When an O_N center (next to 4 Al) in Al2InN3 (space group No. 36) (16.7% O) is calculated with DFT (PBE), the unit-cell edge length a is 3.259 Å, the cell parameter along the b axis is 17.43 Å, the unit cell dimension c is 5.316 Å, the ⟨d_NN⟩ (dopant site, 4-fold coordination) is 2.010 Å and the volume change per atom is 2.537 %.

We ran DFT (PBEsol) on Ti2ZrPb3O9 (space group No. 6) and found that its unit-cell edge length a is 5.784 Å, its cell parameter along the b axis is 3.968 Å and its unit cell dimension c is 8.936 Å.

When a Sn_Sb center in ordered AlSb0.25As0.75 (space group No. 215) (1 in 4) is calculated with DFT (r2SCAN), the unit-cell edge length a is 5.809 Å, the ⟨d_NN⟩ (dopant site, 4-fold coordination) is 2.593 Å and the volume change per atom is 0.209 %.

When a P_Si center (site 6 of 8) in Ge3Si4 (space group No. 44) (1 in 16) is calculated with DFT (PBEsol), the unit-cell edge length a is 3.929 Å, the cell parameter along the b axis is 3.920 Å, the unit cell dimension c is 38.37 Å, the ⟨d_NN⟩ (dopant site, 4-fold coordination) is 2.341 Å and the volume change per atom is -0.706 %.

We ran rev-vdW-DF2 on a Fe_W center in WZrS3Se (space group No. 156) (1 in 4) and found that its unit-cell edge length a is 3.390 Å, its unit cell dimension c is 12.34 Å, its ⟨d_NN⟩ (dopant site, 6-fold coordination) is 2.399 Å and its volume change per atom is -0.525 %.

We ran DFT (PBEsol) on Nb (space group No. 229) and found that its unit-cell edge length a is 3.272 Å. Experimentally, it has a = 3.3 Å (bcc, 293 K).

We ran DFT (PBE) on Nb substituting for Sn in SnSi3CGe3 (space group Cm) (1 in 4) and found that its unit-cell edge length a is 7.756 Å, its cell parameter along the b axis is 7.539 Å, its unit cell dimension c is 6.599 Å, its mean distance between the dopant and the closest atom is 2.158 Å and its volume change per atom is -1.015 %.

When a Zn_In center (site 1 of 2) in In2O3 (space group No. 61) (1 in 16) is calculated with DFT (PBE), the unit-cell edge length a is 5.566 Å, the cell parameter along the b axis is 5.753 Å, the unit cell dimension c is 16.10 Å, the ⟨d_NN⟩ (dopant site, 6-fold coordination) is 2.147 Å and the volume change per atom is -1.016 %.

When a C_N center (site 6 of 6) in Al5GaN6 (space group No. 8) (8.33% C) is calculated with DFT (PBE), the unit-cell edge length a is 16.47 Å, the cell parameter along the b axis is 3.155 Å, the unit cell dimension c is 5.065 Å, the ⟨d_NN⟩ (dopant site, 4-fold coordination) is 1.969 Å and the volume change per atom is 1.380 %.

We ran DFT (PBEsol) on Si5CGe4 (space group Imm2) and found that its unit-cell edge length a is 3.732 Å, its cell parameter along the b axis is 18.83 Å, its unit cell dimension c is 5.266 Å, its ρ_calc is 3.975 g/cm3, its ⟨d_NN⟩ is 2.201 Å and its shortest nearest-neighbor distance is 1.910 Å.

When NiPtSi2 (space group No. 31) is calculated with DFT (PBEsol), the unit-cell edge length a is 3.499 Å, the cell parameter along the b axis is 5.341 Å, the unit cell dimension c is 5.755 Å, the ρ_calc is 9.572 g/cm3, the ⟨d_NN⟩ is 2.345 Å and the shortest nearest-neighbor distance is 2.341 Å.

When a Mg_Al center (next to 3 As and 1 P) in ordered AlP0.5As0.5 (space group No. 160) (1 in 14) is calculated with DFT (PBEsol), the unit-cell edge length a is 3.938 Å, the unit cell dimension c is 19.58 Å, the ⟨d_NN⟩ (dopant site, 4-fold coordination) is 2.534 Å and the volume change per atom is 0.944 %.

We ran DFT (PBEsol) on a Li_Cu center (next to 9 Cu and 3 Ni) in Cu2AgNi (space group No. 11) (12.5% Li) and found that its unit-cell edge length a is 4.552 Å, its cell parameter along the b axis is 2.640 Å, its unit cell dimension c is 8.508 Å, its ⟨d_NN⟩ (dopant site, 12-fold coordination) is 2.565 Å and its volume change per atom is 0.401 %.

We ran DFT (PBEsol) on an Ag_Ir center in PdIr2 (space group No. 139) (under -0.8% of biaxial strain in the (001) plane, 1 in 18) and found that its unit-cell edge length a is 2.699 Å, its unit cell dimension c is 11.70 Å, its ⟨d_NN⟩ (dopant site, 12-fold coordination) is 2.727 Å and its volume change per atom is 0.442 %.

We ran DFT (r2SCAN) on WSnO5 (space group No. 6) and found that its unit-cell edge length a is 6.339 Å, its cell parameter along the b axis is 3.768 Å and its unit cell dimension c is 7.507 Å.

When Al2YSc3N6 (space group No. 25) is calculated with DFT (r2SCAN), the unit-cell edge length a is 3.110 Å, the cell parameter along the b axis is 4.556 Å and the unit cell dimension c is 9.364 Å.

We ran DFT (PBEsol) on ordered CoGe0.4Si0.6 (space group No. 123) and found that its unit-cell edge length a is 2.750 Å, its unit cell dimension c is 14.61 Å, its ρ_calc is 7.879 g/cm3, its ⟨d_NN⟩ is 2.396 Å and its shortest nearest-neighbor distance is 2.340 Å.

When ScZnInO4 (space group R3m) (under +3% of biaxial strain in the (0001) plane) is calculated with DFT (PBEsol), the unit-cell edge length a is 3.503 Å and the unit cell dimension c is 25.70 Å.

When Mg2HgZnS4 (space group Pm) is calculated with DFT (PBEsol), the unit-cell edge length a is 6.868 Å, the cell parameter along the b axis is 3.981 Å, the unit cell dimension c is 6.941 Å, the ρ_calc is 4.117 g/cm3, the ⟨d_NN⟩ is 2.394 Å and the average nearest-neighbor distance around Hg (CN = 4) is 2.532 Å.

When In2SeS (space group P-6m2) is calculated with PBE+D3(BJ), the unit-cell edge length a is 3.945 Å and the unit cell dimension c is 16.42 Å.

We ran DFT-LDA on ordered Ti0.5Hf0.5WSi2 (space group No. 25) and found that its unit-cell edge length a is 2.968 Å, its cell parameter along the b axis is 7.915 Å and its unit cell dimension c is 5.115 Å.

We ran DFT (PBEsol) on CoFe (space group Imma) and found that its unit-cell edge length a is 2.786 Å, its cell parameter along the b axis is 3.954 Å, its unit cell dimension c is 7.942 Å, its ρ_calc is 8.714 g/cm3, its ⟨d_NN⟩ is 2.414 Å and its shortest nearest-neighbor distance is 2.414 Å. Experiment gives CoFe (wairauite, Pm-3m) a density of 8.2 g/cm³.

When Cu substituting for Ge (site 1 of 2) in Ge2SSe (space group R3m) (12.5% Cu) is calculated with DFT-LDA, the unit-cell edge length a is 3.730 Å, the unit cell dimension c is 19.61 Å, the ⟨d_NN⟩ (dopant site, 6-fold coordination) is 2.746 Å and the volume change per atom is -2.052 %.

We ran DFT (r2SCAN) on Se substituting for B in NaPt3B (space group P6/mmm) (16.7% Se) and found that its unit-cell edge length a is 5.656 Å, its unit cell dimension c is 5.588 Å, its ⟨d_NN⟩ (dopant site, 6-fold coordination) is 2.359 Å and its volume change per atom is 4.785 %.

When Ga substituting for Ge in MgGeP2 (space group Pna21) (1 in 8) is calculated with DFT (r2SCAN), the unit-cell edge length a is 6.715 Å, the cell parameter along the b axis is 8.117 Å, the unit cell dimension c is 6.504 Å, the ⟨d_NN⟩ (dopant site, 4-fold coordination) is 2.355 Å and the volume change per atom is 0.076 %.

We ran DFT (PBE) on body-centered cubic V and found that its unit-cell edge length a is 2.997 Å, its ρ_calc is 6.284 g/cm3, its ⟨d_NN⟩ is 2.596 Å and its shortest nearest-neighbor distance is 2.596 Å. When it is measured, a = 3.028 Å (cI2) and the density is 6100 kg/m³ (at STP).

We ran DFT (PBE) on MoW2Nb3 (space group No. 156) and found that its unit-cell edge length a is 4.564 Å, its unit cell dimension c is 5.604 Å, its ρ_calc is 12.19 g/cm3, its ⟨d_NN⟩ is 2.784 Å and its shortest nearest-neighbor distance is 2.780 Å.

We ran DFT (PBE) on C49 TiSi2 and found that its unit-cell edge length a is 3.552 Å, its cell parameter along the b axis is 13.58 Å, its unit cell dimension c is 3.582 Å, its ρ_calc is 4.001 g/cm3, its ⟨d_NN⟩ is 2.507 Å and its shortest nearest-neighbor distance is 2.406 Å. When it is measured, the density is 3.85 g/cm³ (C49, X-ray). When TiSi2 (Cmcm) is measured, a = 3.55, b = 13.49, c = 3.55 Å (film, X-ray diffraction, on the paper's own axes).

When a Pb_Sn center (site 6 of 6) in Sn3Cu2Au (space group No. 8) (16.7% Pb) is calculated with DFT (PBE), the unit-cell edge length a is 12.92 Å, the cell parameter along the b axis is 4.322 Å, the unit cell dimension c is 9.133 Å, the ⟨d_NN⟩ (dopant site, 6-fold coordination) is 2.856 Å and the volume change per atom is 1.694 %.

We ran PBE+D3(BJ) on a P_Se center (next to 2 Mo and 1 W) in ordered W0.5Mo0.5S1.5Se0.5 (space group No. 6) (1 in 4) and found that its unit-cell edge length a is 5.515 Å, its cell parameter along the b axis is 3.183 Å, its unit cell dimension c is 12.10 Å, its ⟨d_NN⟩ (dopant site, 3-fold coordination) is 2.407 Å and its volume change per atom is -1.649 %.

We ran DFT (PBE) on ZnAgPt2 (space group No. 123) and found that its unit-cell edge length a is 2.863 Å and its unit cell dimension c is 7.606 Å.

When a N_O center (site 10 of 10) in VTa3O10 (space group No. 6) (2.5% N) is calculated with DFT (PBEsol), the unit-cell edge length a is 3.895 Å, the cell parameter along the b axis is 3.782 Å, the unit cell dimension c is 12.70 Å, the ⟨d_NN⟩ (dopant site, 2-fold coordination) is 1.983 Å and the volume change per atom is 0.307 %.